According to PET-OMAD-S (machine-learned potential), Mg₇S₂Se₃Te₂ in R3m has a heat of formation of -1.1 eV/atom.

According to PBEsol, Ca2HfZrP4 in P2/m has a DOS within ~0.2 eV of EF of 0.149 states/eV per atom.

At the LDA level, Zn₂CdMgS₄ in P4̄2m ((001) biaxial strain, ε = +2%) shows a lowest Γ-point phonon frequency excluding acoustic modes (imaginary reported as negative) of 69.33 cm⁻¹.

At the SCAN level, Zn₂MgSrGe₂ in P3̄m1 shows a calculated E_gap of 0.0 eV.

At the HSE06 level, CdHgS2 in P-4m2 (at 8 GPa) (remark: without LO-TO splitting) shows a highest Γ-point phonon frequency of 326 cm⁻¹.

According to rVV10, ScSbSe3 in P21/m (remark: without LO-TO splitting) has a highest Γ-point phonon frequency of 246 cm⁻¹.

At the r2SCAN level, InTi₃B in Pm3̄m shows a lowest Γ-point phonon frequency excluding acoustic modes (imaginary reported as negative) of 154.2 cm⁻¹.

At the PBEsol level, L10 AuCu in P4/mmm (-2.4% uniaxial strain along [001]) (remark: doubtful) shows a Fermi velocity averaged over the Fermi surface of 9.391 10⁵ m/s.

According to rVV10, As₂S₃ in Pnma has a heat of formation of -0.2 eV/atom. Measurements on As2S3 (amorphous) find a formation enthalpy of -66.9 kJ/mol (298.15 K).

According to rev-vdW-DF2, scheelite-type VLuO₄ in I4₁/a has a V/N of 11 Å³ per atom. Experimentally, VLuO4 (I41/amd) has a volume of 12.80 Å³/atom (298 K, diffraction).

According to HISS+SOC, ZnPtAgHf in I4̄m2 (in the HfRhPtZn lattice) has a DOS within ~0.2 eV of EF of 0.340 states/eV per atom and a Fermi velocity averaged over the Fermi surface of 5.524 10⁵ m/s.

According to PET-OMat-S (machine-learned potential), In₂CoSc₃ in P4/mmm has a c44 of 56.45 GPa, a Poisson's ratio νH in the Hill approximation of 0.269, a speed of sound (longitudinal, polycrystalline) of 4.853 km/s, a transverse wave speed cT in a polycrystalline solid of 2.730 km/s and an elastic Debye temperature θD of 332.6 K.

According to TASK, Rh₄As₄SO₃ in Cm has a harmonic average of the effective mass of holes over crystal directions of 0.645 m₀.

According to Stillinger-Weber (force field), Zn₂HgCdS₄ in P4̄2m has a V/N of 22 Å³ per atom.

At the vdW-DF-cx level, HgSnS₂ in P3m1 (remark: doubtful: it relaxed to a cell whose proportions differ from the given one's by over 8%) shows a V/N of 24 Å³ per atom.

According to r2SCAN, Na2CdSnO4 in I-4 has a theoretical density of 4.444 g/cm^3, a ⟨dNN⟩ of 2.078 angstrom, a length of lattice vector a of 5.194 angstrom, a c-axis lattice parameter of 9.448 angstrom and a mean bond length between the O site and its 4 nearest neighbours of 2.191 angstrom.

According to HSEsol, Nb4ZnSnC2 in P-6m2 has a DOS within ~0.2 eV of EF of 0.375 states/eV per atom.

According to PBEsol, SrRbSbCl₆ in P312 has a lowest Γ-point phonon frequency excluding acoustic modes (imaginary reported as negative) of 22.08 cm⁻¹, a relative permittivity εr (electronic contribution, averaged over directions) of 2.890, a polarization-averaged long-wavelength refractive index of 1.700 and an extraordinary minus ordinary refractive index of -0.106.

According to PET-OMat-S (machine-learned potential), AuCoBa₂N in P4/mmm has a heat of formation of -0.5 eV/atom.

At the rev-vdW-DF2+U level, Pb₂RuNaO₆ in R3 shows a total magnetic moment per atom of 0.1 μB per atom.

According to PET-OMat-S (machine-learned potential), LaRbSSe in R3m has a V/N of 33 Å³ per atom.

At the PBEsol level, HfSnO₃ in R3m (R3m before relaxation) shows a V/N of 14 Å³ per atom.

At the r2SCAN level, YB₂ in I4/mmm (remark: without LO-TO splitting) shows a highest Γ-point phonon frequency of 1126 cm⁻¹.

At the PBEsol level, FeCaSrBaSe₆ in F4̄3m shows a calculated E_gap of 0.0 eV.